Simulation summary

As measured, unstrained Bi2Se3 (R-3m) has a highest zone-centre phonon of 174.5 cm⁻¹ (single crystal, Raman scattering). alpha-bismuth triselenide (-4.5% uniaxial strain along [0001]) was studied in r2SCAN+D3(BJ) (remark: without LO-TO splitting), where its top zone-centre optical mode equals 182 cm⁻¹.

Within rVV10, NbRh₂Hg (I4/mmm) (+2% biaxial strain in the (001) plane) is found to have a DOS within ~0.2 eV of E_F of 0.436 states/eV per atom and an average Fermi velocity of 5.007 10⁵ m/s.

Li₂InBr₃ (P4̄m2) (at 4 GPa) was studied in r2SCAN+D3(BJ)-ATM, where its average volume per atom equals 23.4 Å³/atom.

Y₂PTe (R3̄m) was studied in PET-MAD-S 1.6 (machine-learned potential), where its average volume per atom equals 26.3 Å³/atom.

Ca3Hf3Sb2P4 (P-1) was studied in DFT-PBEsol (remark: without LO-TO splitting), where its top zone-centre optical mode equals 328 cm⁻¹.

Within DFT-PBEsol, zinc silicofluoride (ZnSiF₆) (R3̄) is found to have an average volume per atom of 11.3 Å³/atom.

ZrNbW₂Ge₂ (P4mm) was studied in DFT-r2SCAN, where its average volume per atom equals 17.1 Å³/atom.

ZnInAlTe₄ (I4̄) was studied in optB88-vdW, where its frequency of the lowest Γ-point optical mode (negative values denote imaginary frequencies) equals 54.72 cm⁻¹.

TaIrAl (P6̄2m) was studied in DFT-r2SCAN, where its basal-plane ρ_e-ph at room temperature equals 90.67 uOhm cm, its c-axis ρ_e-ph at room temperature equals 52.66 uOhm cm, its EPC constant λ equals 0.523 and its electron mean free path at room temperature equals 3.741 nm.

Within DFT-PBEsol, RbVI3 (P63/mmc) (remark: not the ground state) is found to have a net magnetization of 0.60 μ_B/atom.

Within RPA@r2SCAN, AuCNS (R3m) is found to have a formation energy from the elements of 0.53 eV per atom.

K₂HSI (P2₁/m) was studied in DFT-r2SCAN, where its directionally averaged hole effective mass (harmonic mean) equals 1.509 m_0.

Pd₂PtSn (P4/mmm) (-3% biaxial strain in the (001) plane) was studied in MS-B86bl (remark: doubtful: the average over energy may be far from the value at the Fermi level itself, and can even change the other way), where its DOS within ~0.2 eV of E_F equals 0.301 states/eV per atom.

SnPtS₃Se (Cm) was studied in optB88-vdW, where its formation energy from the elements equals -0.49 eV per atom.

Within r2SCAN+D3(BJ)-ATM, CdAlInSeTe₃ (P1) is found to have a directionally averaged hole effective mass (harmonic mean) of 0.337 m_0 and a frequency of the highest optical mode at Γ in the computed cell of 343.2 cm⁻¹.

Within MACE-MPA-0+D3(BJ) (machine-learned potential), arsenic(III) selenide (As₂Se₃) (C2/m) (-0.5% uniaxial strain along [010]) is found to have an E_strain of 0.116 meV/atom and a longitudinal stress in uniaxial tension (+) or compression (−) of -0.303 GPa.